When BeHgGeS<sub>4</sub> [I-4, No. 82] is calculated with r2SCAN meta-GGA, the volume is 21.0 Å³ per atom.
We ran B3PW91 on Y<sub>2</sub>Se<sub>3</sub> [R-3c, No. 167] and found that its volume is 28.9 Å³ per atom.
We ran r2SCAN+rVV10 on TiW<sub>2</sub>C<sub>2</sub> [Immm, No. 71] and found that its volume is 11.6 Å³ per atom.
We ran r2SCAN meta-GGA on VAs<sub>2</sub> [P6<sub>4</sub>22, No. 181] and found that its volume is 15.4 Å³ per atom.
We ran r2SCAN+rVV10 on CaV<sub>2</sub>Ga<sub>4</sub> [I4/mmm, No. 139] and found that its volume is 16.1 Å³ per atom.
When NaAlNH [P6<sub>3</sub>mc, No. 186] is calculated with DFT-LDA, the volume is 11.0 Å³ per atom.
When BiSBr [P2<sub>1</sub>/m, No. 11] is calculated with r2SCAN+D3(BJ), the volume is 30.4 Å³ per atom. As measured, BiSBr (Pnma) has a volume of 26.00 Å³/atom (diffraction).
We ran HSE06 hybrid DFT on ordered Mg<sub>0.25</sub>Hg<sub>0.75</sub>S [P3m1, No. 156] and found that its volume is 25.2 Å³ per atom.